rMS-RPBEl run on Mn₆ZnGaSn₄ [P6/mmm] (remark: doubtful: it includes the strain energy of another functional's geometry) finished: enthalpy of formation = 0.03 eV/atom
revTPSS run on TaNb2Sb3 [I41md] (remark: doubtful: it includes the strain energy of another functional's geometry) finished: enthalpy of formation = -0.18 eV/atom
MACE-MPA-0 (machine-learned potential) run on BaSbO3 [R-3] finished: enthalpy of formation = -2.17 eV/atom
RPA@r²SCAN run on YCuSi [P6̄m2] (remark: doubtful: it includes the strain energy of another functional's geometry) finished: enthalpy of formation = -0.67 eV/atom
mBEEF run on PtNiAl2 [P4/mmm] finished: enthalpy of formation = -0.96 eV/atom
PET-OMat-S (machine-learned potential) run on GaAl₂B₂N₅ [Imm2] finished: enthalpy of formation = -0.94 eV/atom
TM run on CdPt5As [P4/mmm] finished: enthalpy of formation = -0.25 eV/atom
DFT-PBEsol run on Sc4N3 [I4/mmm] finished: enthalpy of formation = -1.77 eV/atom
rSCAN run on anti-rutile dititanium nitride (remark: doubtful: it includes the strain energy of another functional's geometry) finished: enthalpy of formation = -1.49 eV/atom [measured: formation enthalpy = -397.4 kJ/mol, or -1.373 eV/atom (handbook value quoted as experimental)]
LAK run on ordered Hf₀.₅Zr₀.₅Au [P4mm] finished: enthalpy of formation = -0.54 eV/atom
DFT-HSE06 run on Mn2FeNi9 [P-3m1] finished: enthalpy of formation = -0.27 eV/atom
optB88-vdW run on ordered Ta₀.₅Nb₀.₅Pd₂ [Pmmm] (remark: doubtful: it includes the strain energy of another functional's geometry) finished: enthalpy of formation = -0.46 eV/atom
PET-OMat-S (machine-learned potential) run on V₃IrRh₂ [C2/m] finished: enthalpy of formation = -0.42 eV/atom
RPA@r²SCAN run on chalcopyrite cadmium silicon phosphide finished: enthalpy of formation = -0.26 eV/atom [measured: formation enthalpy = -108.8 kJ/mol]
DFT (LDA) run on W₂MoSi [P4₂/mmc] (remark: doubtful: it includes the strain energy of another functional's geometry) finished: enthalpy of formation = -0.18 eV/atom
N12 run on CaCu₄Zn₂ [I4/mmm] finished: enthalpy of formation = -0.10 eV/atom
vdW-DF3-opt2 run on CsCdAs [P4/nmm] (remark: doubtful: it includes the strain energy of another functional's geometry) finished: enthalpy of formation = -0.47 eV/atom
AM05 run on CaSn₂S₃ [I4/mmm] finished: enthalpy of formation = -1.05 eV/atom
MACE-MPA-0 (machine-learned potential) run on HfPtZn₄ [P6/mmm] finished: enthalpy of formation = -0.36 eV/atom
DFT (LDA) run on Sc₂GeSe₄ [R3̄m] finished: enthalpy of formation = -0.65 eV/atom
vdW-DF-cx run on BaCaLa₂O₅ [Immm] (remark: doubtful: it includes the strain energy of another functional's geometry) finished: enthalpy of formation = -3.30 eV/atom
DFT-r2SCAN run on HfTa₃CN₃ [P3m1] finished: enthalpy of formation = -1.24 eV/atom
SG4 run on KNaSn₂Cl₆ [R3] (remark: doubtful: it includes the strain energy of another functional's geometry) finished: enthalpy of formation = -1.31 eV/atom
SevenNet-l3i5 (machine-learned potential) run on Ag₂ZnSiO₄ [I4̄] finished: enthalpy of formation = -1.42 eV/atom